DFT results

According to r2SCAN, Pt3S5Te (Cm, monoclinic) (under uniaxial strain of -1.5% in the [010] direction) (remark: doubtful: the gap is so narrow that the bands may be crossed or inverted) has a computed Eg^dir of 0.155 eV.
According to revPBE0, SrCaBi2O6 (R3) (-2.25% biaxial strain in the (10-10) plane) has a computed Eg^dir of 4.460 eV, a ΔE vs. the undeformed cell of 6.457 meV/atom and a ⟨σ∥⟩ (tension positive) of -3.047 GPa.
According to BEEF-vdW, In5Ga3P8 (R3m) has a computed Eg^dir of 0.671 eV.
According to HSE06, AgCuSc2Se4 (Cm, monoclinic) (under an applied pressure of 3 GPa) has a computed Eg^dir of 1.724 eV.
At the r2SCAN level, Al3AsGaSb3 (Pmm2, orthorhombic) shows a computed Eg^dir of 0.904 eV.
At the DD-r2SCANH level, alpha-silver gallium oxide (+2% axial strain along [11-20] at fixed cross-section) shows a computed Eg^dir of 3.836 eV. Experimentally, unstrained AgGaO2 (Pna21) has a band gap of 2.19 eV (powder).
At the HSE06 level, C3Ge2 (C2/m, monoclinic) (keeping the Si2C3 lattice) shows a computed Eg^dir of 1.540 eV.
According to HSE06, AlAs4GaIn2 (P3m1, trigonal) has a computed Eg^dir of 0.682 eV.
According to HSE06, Br2ClNa3 (Cmcm, orthorhombic) has a computed Eg^dir of 5.602 eV.
According to LC-ωPBE, InLuNb2O8 (Cm, monoclinic) has a computed Eg^dir of 11.04 eV.
According to optB88-vdW, PtS6SnTi (P3m1, trigonal) (applied [1-100]–[11-20] shear of +1.8%) (remark: doubtful: the cells may differ in a second way, such as a distortion that only some of them made, so their differences needn't come from the stated change) has a computed Eg^dir of 0.407 eV.
According to HSE06, MgSeTeZn (R3m, rhombohedral) has a computed Eg^dir of 2.478 eV.